First-principles data

AlZr$_3$Ti$_2$ (No. 123) was studied in GGA-PBEsol, where its mean atomic volume equals 19.3 Å^3/atom. ordered Si$_{0.5}$Ge$_{0.125}$Sn$_{0.375}$ (No. 25) was studied in PET-OMAD-S (machine-learned potential), where its mean atomic volume equals 25.2 Å^3/atom. YSc3In2N6 (P3m1) was studied in r2SCAN+D3(BJ)-ATM+SOC, where its mean atomic volume equals 12.2 Å^3/atom. Within r2SCAN meta-GGA, FeCo$_2$Sn$_4$ (No. 139) (remark: doubtful) is found to have a mean atomic volume of 17.4 Å^3/atom. CuTe$_2$ (No. 58) was studied in GGA-PBEsol, where its mean atomic volume equals 23.8 Å^3/atom. Measurements on LaInO3 (Pnma) find a volume of 13.97 Å³/atom (295 K, diffraction). Within r2SCAN+D3(BJ), LaInO3 (R-3c) is found to have a mean atomic volume of 13.9 Å^3/atom. Within r2SCAN meta-GGA, Ba2Y2O5 (C2/m) (-1.5% uniaxial strain along [100]) is found to have a mean atomic volume of 17.3 Å^3/atom. In the lab, CsPbCO3F (P-6m2) shows a volume of 18.35 Å³/atom (293 K, diffraction). CsPbCO$_3$F (No. 187) was studied in r2SCAN meta-GGA, where its mean atomic volume equals 18.1 Å^3/atom. In the lab, Ba2N (R-3m) shows a volume of 35.03 Å³/atom (293 K, diffraction). Within r2SCAN meta-GGA, Ba$_2$N (No. 129) is found to have a mean atomic volume of 45.3 Å^3/atom. In experiments on unstrained MgVO3 (Cmmm), the volume is 13.88 Å³/atom (diffraction). Within HSE06 hybrid DFT, MgVO3 (Cmcm) (+1.6% biaxial strain in the (100) plane) is found to have a mean atomic volume of 14.2 Å^3/atom. Within DFT-LDA, ordered GaAs$_{0.4}$Sb$_{0.6}$ (No. 44) is found to have a mean atomic volume of 25.5 Å^3/atom. Within rev-vdW-DF2, LiS (No. 2) is found to have a mean atomic volume of 17.6 Å^3/atom. Within r2SCAN meta-GGA, Nb$_2$RuNiSn$_2$ (No. 122) is found to have a mean atomic volume of 18.7 Å^3/atom. Within WC, CaMg$_2$Al$_2$Se$_6$ (No. 1) is found to have a mean atomic volume of 27.6 Å^3/atom. Within PET-OMAD-S (machine-learned potential), TaAs$_2$ (No. 12) is found to have a mean atomic volume of 17.7 Å^3/atom. Ga3AlAs4 (P3m1) was studied in r2SCAN meta-GGA, where its mean atomic volume equals 22.8 Å^3/atom.